DFT results

According to r2SCAN, a 2D slab of germanium diselenide has a computed band gap of 0.23 eV.

At the WC level, skutterudite iridium triantimonide (remark: doubtful: the gap is so narrow that the bands may be crossed or inverted) shows a computed band gap of 0.11 eV.

According to PBEsol, cubic Pd$_{5}$Ti (F$\bar{4}$3m) has a computed band gap of 0.00 eV.

At the HSE06@PBE level, monoclinic Mo$_{2}$Se$_{7}$TeW$_{2}$ (Pm) (under biaxial strain of +0.75% in the (100) plane) shows a computed band gap of 1.27 eV.

At the GW (G0W0@PBE) level, tetragonal hafnium germanate (P$\bar{4}$m2) shows a computed band gap of 2.46 eV.

At the GW (G0W0@PBE) level, rhombohedral Ga$_{3}$InO$_{6}$ (R3) (under biaxial strain of +2% in the (0001) plane) shows a computed band gap of 3.28 eV. Experiment gives (In0.25Ga0.75)2O3 (alloy) a band gap of 4.55 eV (film).

According to HSE06@PBE, BeBrCl (Ima2) has a computed band gap of 7.01 eV.

At the rev-vdW-DF2 level, trigonal PtS$_{6}$SnTa (P3m1) (uniaxial strain ε = -3% along [1$\bar{1}$00]) shows a computed band gap of 0.00 eV.

At the WC level, calcite-type vanadium borate (ferromagnetic) shows a computed band gap of 0.00 eV.

At the r2SCAN level, HfZrTiO6 (P3m1) shows a computed band gap of 2.26 eV.

At the WC level, HfZrO4 (R-3m) shows a computed band gap of 3.39 eV.

At the GFN1-xTB (tight binding) level, MoWS4 (P-6m2) (-1% biaxial strain in the (0001) plane) (remark: doubtful: it relaxed to a cell whose proportions differ from the given one's by over 8%) shows a computed band gap of 1.15 eV. In the lab, unstrained MoWS4 (alloy, P63/mmc) shows a band gap of 1.4 eV (photoluminescence at ambient conditions).

At the LDA level, BiSb5Te6 (P3m1) shows a computed band gap of 0.00 eV.

According to PBE, monoclinic O$_{4}$TiZr (Pc) has a computed band gap of 2.85 eV. Experiment gives O4TiZr (alloy, Pbcn) a band gap of 3.65 eV (diffuse reflectance at room temperature).

At the HSE06@PBE level, tetragonal lutetium tantalate (P$\bar{4}$m2) shows a computed band gap of 4.52 eV.

At the PBEsol level, ZrGe2SiO8 (C2) (+3% biaxial strain in the (001) plane) shows a computed band gap of 4.42 eV.